Computed values

Crystal & Space group & System & Theory & Computed energy band gap [eV] & observed \\
\hline
ordered SnHgSe0.5Te1.5 & R3m & - & HSE12+SOC & 0.00 & - \\
BeTe & F-43m & - & r2SCAN+D3(BJ)-ATM & 2.38 & band gap 2.8 eV (indirect) \\
SrHOBr & P63mc & constrained to the SrHOCl lattice & r²SCAN & 5.52 & - \\
RbK2ReO4 & I-4 & P = 15 GPa & evGW@r2SCAN & 5.72 & - \\
CaZn2GeSi & I-4m2 & - & r2SCAN+SOC & 0.00 & - \\
MgBeSn2As4 & I-4 & - & HSE12s & 1.30 & - \\
Ga2Al5As4Sb3 & R3m & - & LC-ωPBE & 4.92 & - \\
ordered K0.5Na0.5AuSe & Amm2 & - & QSGW & 3.39 & - \\
SrCuSb & P63/mmc & - & HISS & 0.69 & - \\
NaAlSe2O8 & C2/m & - & r2SCAN+D3(BJ) & 4.01 & - \\
CsAgSn2O3 & C2 & - & r2SCANh & 1.95 & - \\
ZnTaN2 & P4/mmm & on the lattice of MgTaN2 & HSE & 0.00 & - \\
TaInSeCl4 & C2 & - & DD-r2SCANH & 3.02 & - \\
Al4As3Bi & P-43m & constrained to the Ga4As3Bi lattice & HSE & 1.00 & - \\
ordered FrCs0.5K1.5Cl3 & C2/m & constrained to the Fr2CsK3Br6 lattice & GGA-PBEsol & 4.37 & - \\
RbBa2TaO5 & Immm & constrained to the RbSr2TaO5 lattice & DSH & 6.34 & - \\
Sn3Ge2C & I-4m2 & - & GGA-PBEsol & 0.00 & - \\
SrAlInSnO6 & R3 & - & r2SCAN50 & 7.44 & - \\
ZnCN2 & R-3m & - & DFT-LDA & 1.91 & ZnCN2 (I-42d): band gap 4.32 eV (indirect gap) \\
LiTiNO & P-6m2 & on the lattice of LiHfNO & r²SCAN & 0.75 & - \\
Hf4IrAu & P4/mmm & +3% uniaxial strain along [001], other dimensions held & r²SCAN & 0.00 & - \\
HfGeO4 & Cmmm & P = 20 GPa & HSE & 3.75 & - \\
Ca2Rh & I4/mcm & - & HSE & 0.00 & - \\
ScAgTe2 & R3m & - & TPSSh & 0.81 & - \\
C15 TaV2 & Fd-3m & -2% uniaxial strain along [110] & HISS & 0.00 & unstrained TaV2 (C-15, Fd-3m): band gap 0 eV (a metal, no gap) \\
YGaO2Se & P4mm & - & HSE & 2.14 & - \\
LiPr2Se3H & Immm & - & GGA-PBEsol & 0.00 & - \\
TiNb2Si2C5 & R3m & - & HSE & 0.00 & - \\
zinc-blende MgSe & F-43m & - & HSE & 3.64 & band gap 4.05 eV (zinc blende, 300 K) \\
SbAsSe3 & C2/m & - & HSE06+D3(BJ) & 0.75 & - \\
Au2ZnGa2 & P-3m1 & on the lattice of Pt2ZnGa2 & HSE12s & 0.00 & - \\
V4InZnC2 & P-6m2 & - & DFT-LDA & 0.00 & - \\